DFT results

Formula & Space group & Case & Theory & Remark & Result & lab value \\
\hline
ordered Sn0.2Ge0.2Si0.6 & Imm2, orthorhombic & - & rSCAN & - & calculated E_gap 0.5 eV & - \\
InScAl2N4 & I-4m2, tetragonal & - & DFT-HSE06 & - & mean atomic volume 10 Å3/atom & - \\
ZnSnAsP & I212121, orthorhombic & +3.6% strain applied along the [100] axis & PET-MAD-S 1.6+D3(BJ) (machine-learned potential) & - & mean atomic volume 24 Å3/atom & - \\
K3Tl3H4F2 & C2, monoclinic & - & DFT-r2SCAN & - & crystal density 4.949 g/cm3; mean nearest-neighbour (NN) spacing 2.335 Å; lattice parameter a 6.632 Å; lattice parameter b 11.95 Å; cell parameter along the c axis 6.599 Å; lattice parameter β (conventional cell) 97.56 deg & - \\
Au2In3Sb2 & Fmm2, orthorhombic & cell parameters taken from Au2In3Bi2 & DFT-PBEsol & - & calculated E_gap 0.0 eV & - \\
NpAlGa & P6/mmm, hexagonal & +3.6% biaxial strain parallel to (0001), zero out-of-plane strain & HISS & - & calculated E_gap 0.0 eV & - \\
CI3F & Pnma & at 4.5 GPa & r²SCAN+D3(BJ) & - & reciprocal of the direction-averaged inverse hole effective mass 0.802 mₑ & - \\
Be2Zn2STe3 & R3m, rhombohedral & - & GAM & without LO-TO splitting & highest-frequency Γ mode without LO–TO splitting 539 cm-1 & - \\
Ta4Ru5 & I4/mmm, tetragonal & - & DFT (LDA) & - & average DOS within approximately ±0.2 eV of the Fermi level 0.815 states/eV per atom & - \\
C12H8N2O4 & P-1, triclinic & under 1 GPa & HSE06+D3 & - & lattice parameter a 3.621 Å; lattice parameter b 6.217 Å; cell parameter along the c axis 10.64 Å; crystal density 1.734 g/cm3; mean nearest-neighbour (NN) spacing 1.157 Å; shortest N–neighbor distance in the first coordination shell 1.321 Å & C12H8N2O4 (P-1): a = 3.738, b = 6.393, c = 10.779 Å (single crystal, 298 K, single-crystal X-ray diffraction, on the paper's own axes) \\
Y2CAt2 & P-3m1, trigonal & - & r²SCAN+D3(BJ) & - & mean atomic volume 28 Å3/atom & - \\
HfSnPtS6 & P-31m, trigonal & - & DFT-HSE06 & doubtful: it includes the strain energy of another functional's geometry & relative energy E_rel (reference: P312 ordering) -45.18 meV/atom & - \\